* VNb7 [P4/mmm]: GFN1-xTB (tight binding) bulk modulus B0 124 GPa
* rhombohedral ordered HgSi0.25Ge0.75 [#160], in the unit cell of Sn4SiGe3: r²SCAN theoretical band gap 0.0 eV
* rhombohedral Be3STe3Zn [#160]: PBEsol bulk modulus B0 64 GPa
* rhombohedral zinc carbodiimide [#166], +1% [1-100] uniaxial strain: r²SCAN+rVV10 average volume per atom 11 A^3/atom; vs lab value: unstrained ZnCN2 (I-42d): volume 13.16 Å³/atom (293 K, diffraction)
* Hg3Zn3SSe5 [P3m1], +3.6% biaxial strain in the (0001) plane: GW (G0W0 from r²SCAN) theoretical band gap 0.4 eV
* FeCuO3 [R-3]: r²SCAN theoretical band gap 0.0 eV
* tetragonal Cs3FO4Se [#140]: SevenNet-0 (machine-learned potential) single-crystal elastic constant C44 12.20 GPa, Poisson's ratio (Voigt–Reuss–Hill average) 0.290, speed of sound (longitudinal, polycrystalline) 2.736 km/s, isotropic aggregate VS 1.487 km/s, θD^el 172.0 K
* orthorhombic iron disilicide, under biaxial strain of -3% in the (100) plane: HSE06 (remark: doubtful: two programs disagree under PBEsol) CBM effective mass 4.97 mₑ